Calculations on defect chalcopyrite CdIn2Te4 in I-4 (at 1 GPa) with DD-r²SCANH yield a calculated bandgap of 1.89 eV. Experimentally, CdIn2Te4 (I-4) at ambient pressure has a band gap of 1.2 eV (295 K, photocurrent spectroscopy). With r²SCAN+rVV10, we obtain for TiAgIn in P63/mmc a formation energy per atom of -0.07 eV per atom. Calculations on ThO2 (thorium dioxide) in Fm-3m (pressurized to 9 GPa) with DD-RSH-CAM yield a calculated minimum direct band gap of 7.527 eV. As measured, ThO2 (fluorite (cubic), Fm-3m) at ambient pressure has a band gap of 5.4 eV (single crystal, spectroscopic ellipsometry). With r2SCAN, we obtain for BaIrF6 (barium hexafluoroiridate(IV)) in R-3m (under biaxial strain of +1.5% in the (11-20) plane) a unit-cell edge length a of 7.550 angstrom, a cell length c of 7.359 angstrom, a crystallographic density D_x of 6.180 g/cm^3, a mean nearest-neighbour distance of 2.046 angstrom and a distance from barium to the closest atom in its first coordination shell of 2.767 angstrom. With r²SCAN+D3(BJ), we obtain for Nb2TiSnS8 in P-1 (under uniaxial strain of +3% in the [001] direction) a V/N of 21.1 Å³/atom. Calculations on NiCuAl in Imm2 with PET-OMat-S (machine-learned potential) yield a G_H of 43.88 GPa, a VRH Young's modulus of 119.8 GPa, a Voigt-Reuss-Hill Poisson ratio ν_VRH of 0.365, a v_L (polycrystal) of 5.497 km/s, a transverse sound velocity v_t of the polycrystalline aggregate of 2.532 km/s and a Debye temperature (elastic) of 370.3 K. Calculations on Mg3CdO4 in Pmmm (+1.5% uniaxial strain along [100], other dimensions held) with PBEsol yield a low-frequency dielectric constant of 18.4. Calculations on LuSi2NbO8 in I-4m2 with PBEsol yield a lowest ω_opt(Γ) (< 0 if imaginary) of 116.9 cm⁻¹, an average high-frequency dielectric constant of 4.546, a directionally averaged lattice thermal conductivity κ_L at 300 K of 13.51 W m-1 K-1, a 300 K lattice thermal conductivity (LTC) transverse to the c axis of 13.50 W m-1 K-1, a c-axis κ_lat at 300 K of 13.54 W m-1 K-1 and an isotopically pure lattice thermal conductivity κ_pure at 300 K, averaged over x, y and z of 13.53 W m-1 K-1. Calculations on MgZnCd2Te4 in Cm (-1.5% biaxial strain in the (010) plane) with PET-MAD-S 1.6 (machine-learned potential) yield a ΔE vs. the undeformed cell of 3.059 meV atom⁻¹ and a mean biaxial stress (tension positive) of -0.996 GPa. Calculations on Cu3VSe3Te in R3m (on the lattice of Cu3VS3Te) with HSE06 yield a lowest ω_opt(Γ) (< 0 if imaginary) of 61.82 cm⁻¹. With vdW-DF2, we obtain for BeSiB in F-43m a formation energy per atom of 0.58 eV per atom. With r2SCAN, we obtain for MgGeN2 (magnesium germanium nitride) in R-3m a unit-cell edge length a of 2.960 angstrom, a cell length c of 14.86 angstrom, a crystallographic density D_x of 5.518 g/cm^3, a mean nearest-neighbour distance of 2.075 angstrom, a distance from magnesium to the closest atom in its first coordination shell of 2.190 angstrom and a maximum distance from Mg to its first-shell neighbors of 2.190 angstrom. In experiments on MgGeN2 (Pna21), the density is 4.41 g/cm³ (X-ray density, X-ray powder diffraction). Calculations on Tl2Te5 in I4/m with PET-OMAD-S (machine-learned potential) (remark: without LO-TO splitting) yield a highest optical phonon frequency at Γ of 149 cm⁻¹. With r2SCAN, we obtain for ZrRhNiCu in Pmmm (under uniaxial strain of +1.5% in the [001] direction) an electronic density of states near the Fermi level (within about 0.2 eV) of 0.258 states/eV per atom, a mean Fermi speed of 3.262 10⁵ m/s, a ΔE vs. the undeformed cell of 1.559 meV atom⁻¹ and a uniaxial stress σ (positive in tension) of 2.575 GPa. Calculations on Ta2W3Mn in R-3m (lattice parameters set to Ta2V3Mn values) with PBEsol yield a lowest ω_opt(Γ) (< 0 if imaginary) of 122.2 cm⁻¹. With PET-OMat-S (machine-learned potential), we obtain for Cs2SeCl4Br2 in I4/mmm (under biaxial strain of +3% in the (001) plane) a V/N of 36.5 Å³/atom. With TASK, we obtain for orthorhombic iron disulfide (pressurized to 8 GPa) a calculated minimum direct band gap of 1.568 eV. Calculations on Ti3S5O in P31m with r²SCAN+D3(BJ) yield a conduction-band effective mass of 1.11 mₑ. Calculations on Li2LaBiTe4 in P2/m with HSE06 yield an average distance from the La site to its 6 nearest neighbors of 3.211 angstrom. Calculations on Eu2NiPdZn2Al4 in Amm2 with PBEsol yield a net spin moment of 1.37 μB/atom. Calculations on WZ indium phosphide (biaxially strained by -4.5% in the (10-10) plane, cell otherwise fixed) with evGW0@PBEsol yield a calculated minimum direct band gap of 1.643 eV. Experiment gives InP (P63mc) a band gap of 1.42 eV (nanostructure, 300 K, photoluminescence). With r2SCAN, we obtain for Zr2TeSe6 in C2/m (remark: doubtful: it includes the strain energy of another functional's geometry) a formation energy per atom of -1.04 eV per atom. With r2SCAN, we obtain for BaPtSb in P-6m2 an electrical resistivity at 300 K of 43.7 micro-ohm cm. Calculations on MgCdZn5O7 in R3m with r2SCAN yield a V/N of 12.4 Å³/atom. Calculations on KLiSe in P-6m2 with G0W0+BSE yield a refractive index n at 589 nm with electron-hole interaction of 2.048. With PBEsol, we obtain for La6Al2O in Fm-3m (+0.75% uniaxial strain along [110]) an electronic density of states near the Fermi level (within about 0.2 eV) of 1.053 states/eV per atom, a ΔE vs. the undeformed cell of 0.302 meV atom⁻¹ and a uniaxial stress σ (positive in tension) of 0.479 GPa. With r2SCAN, we obtain for Sn2PbSi in P-6m2 (-3% uniaxial strain along [0001], other dimensions held) a mean nearest-neighbour distance of 2.660 angstrom, a distance from silicon to the closest atom in its first coordination shell of 2.369 angstrom and a maximum distance from Si to its first-shell neighbors of 2.685 angstrom. Calculations on In2Al2N3As in Cmm2 (pressurized to 1.5 GPa) with HSE12 yield a calculated minimum direct band gap of 0.251 eV. Calculations on SnBi3 in Pmm2 with vdW-DF3-opt2 (remark: doubtful) yield a mean Fermi speed of 6.011 10⁵ m/s. Calculations on ZrNb2Si2C5 in R3m with PET-OMat-S (machine-learned potential) yield a V/N of 13.3 Å³/atom. Calculations on Cu2ZnGeSe3Te in Cm with PET-MAD-S 1.6 (machine-learned potential) yield a compression modulus of 60 GPa. With HSE06, we obtain for PdCuAl2 in P4/mmm (on the lattice of PdCuZn2) an electronic density of states near the Fermi level (within about 0.2 eV) of 0.198 states/eV per atom and a mean Fermi speed of 12.70 10⁵ m/s.